{"formula": "Mo1 O8 Pb2 W1", "sg": "I-4", "xc": "LDA", "average volume per atom [Å³/atom]": 14.0}
{"formula": "cubic BaSnO3", "sg": "Pm-3m", "case": "at 10 GPa", "xc": "GGA-PBE", "average volume per atom [Å³/atom]": 13.7, "measured": "BaSnO3 (Pm-3m) at ambient pressure: volume = 13.87 Å³/atom (diffraction)"}
{"formula": "orthorhombic platinum monogermanide", "xc": "GGA-PBEsol", "average volume per atom [Å³/atom]": 16.2, "measured": "volume = 16.14 Å³/atom (diffraction)"}
{"formula": "ordered Ga0.5Al0.5N", "sg": "P4/mmm", "case": "uniaxially strained by -3% along [001]", "xc": "GGA-PBEsol", "average volume per atom [Å³/atom]": 8.8}
{"formula": "GaBSb2", "sg": "P-4m2", "xc": "LDA", "average volume per atom [Å³/atom]": 22.1}
{"formula": "C49 titanium disilicide", "sg": "Cmcm", "xc": "LAK", "average volume per atom [Å³/atom]": 14.3, "measured": "TiSi2 (Fddd): volume = 14.14 Å³/atom (diffraction)"}
{"formula": "hcp yttrium", "case": "under 3 GPa", "xc": "MACE-MPA-0 (machine-learned potential)", "average volume per atom [Å³/atom]": 30.5, "measured": "Y (P63/mmc) at ambient pressure: volume = 33.01 Å³/atom (diffraction)"}
{"formula": "B1 indium phosphide", "xc": "PET-OMAD-S (machine-learned potential)", "average volume per atom [Å³/atom]": 20.4, "measured": "InP (F-43m): volume = 25.41 Å³/atom (diffraction)"}
{"formula": "rhombohedral antimony", "xc": "GGA-PBE", "average volume per atom [Å³/atom]": 31.8, "measured": "volume = 29.99 Å³/atom (78 K, diffraction)"}
{"formula": "H8 Nb1 Ti3", "sg": "Pm-3m", "xc": "GGA-PBEsol", "average volume per atom [Å³/atom]": 7.2}
{"formula": "L11 PtCu", "sg": "R-3m", "case": "uniaxially strained by +3% along [0001]", "xc": "GGA-PBEsol", "average volume per atom [Å³/atom]": 13.6}
{"formula": "CsCl-type ScRu", "xc": "GGA-PBEsol", "average volume per atom [Å³/atom]": 15.9, "measured": "volume = 16.43 Å³/atom (diffraction)"}
{"formula": "Al1 B1 P2", "sg": "P-4m2", "case": "under biaxial strain of -0.75% in the (110) plane", "xc": "PET-OMat-S (machine-learned potential)", "average volume per atom [Å³/atom]": 15.9}
{"formula": "rock salt lanthanum phosphide", "case": "under 2 GPa", "xc": "MACE-MPA-0 (machine-learned potential)", "average volume per atom [Å³/atom]": 27.0, "measured": "LaP (Fm-3m) at ambient pressure: volume = 27.34 Å³/atom (diffraction)"}
{"formula": "face-centered cubic aluminum", "case": "under 5 GPa", "xc": "r²SCAN", "average volume per atom [Å³/atom]": 15.2, "measured": "Al (Fm-3m) at ambient pressure: volume = 16.60 Å³/atom (diffraction)"}
{"formula": "AgTiS2", "sg": "P-3m1", "xc": "r²SCAN", "average volume per atom [Å³/atom]": 17.5}